Computed values

| crystal | symmetry | case | lab value | functional | remark | result |
|---|---|---|---|---|---|---|
| MoB3 | R-3m | +2.4% biaxial strain in the (0001) plane | - | HSE06 | - | volume 9.3 Å³/atom |
| YNbO4 | Cmmm | - | YNbO4 (C2/c): band gap 4.1 eV | GW (G₀W₀@PBEsol) | - | computed band gap 3.96 eV |
| tetragonal BaPdZnAs2 | I-4m2 | - | - | r2SCAN | - | density 6.832 g/cm³; mean distance to the nearest neighbour 2.725 Å; lattice constant a 4.237 Å; lattice constant c 12.43 Å; mean distance from the Pd site to its 4 nearest neighbours 2.546 Å |
| scheelite LuNbO4 | I41/a | -0.5% biaxial strain in the (001) plane | - | PBEsol | - | computed band gap 3.74 eV |
| monoclinic AuSn | P2_1/m | - | AuSn (P63/mmc): volume 22.35 Å³/atom (diffraction) | PBEsol | - | volume 21.5 Å³/atom |
| monoclinic Se2S | C2 | biaxially strained by +2.4% in the (010) plane, cell otherwise fixed | - | MACE-MPA-0+D3(BJ) (machine-learned potential) | - | energy relative to the unstrained cell 4.753 meV/atom; mean in-plane stress, positive in tension 1.077 GPa |
| cubic KRbTe | F-43m | - | - | LDA | - | formation energy -1.03 eV/atom |
| V2NbSb | Ama2 | on the lattice of Ti2NbSb | - | r2SCAN | doubtful | electron-phonon coupling constant λ 0.516; electrons' mean free path at 300 K 2.003 nm |
| LiVN2 | I-42d | - | - | PET-MAD-S 1.6 (machine-learned potential) | - | bulk modulus 90 GPa |
| Mg3Hg3Se4Te2 | P3m1 | - | - | PET-OMat-S (machine-learned potential) | - | formation energy -0.65 eV/atom |
| trigonal Ti3TaZn2 | P-3m1 | lattice fixed to that of Ti3TaSn2 | - | r2SCAN | - | resistivity times mean free path, ρλ (along c) 12.80 10⁻¹⁶ Ω m² |
| monoclinic Ga2O3 | - | -2% isotropic strain within the (001) plane | - | r2SCAN | - | longest distance from O to its first shell of neighbours 2.046 Å; strain normal to the (001) plane 1.373 % |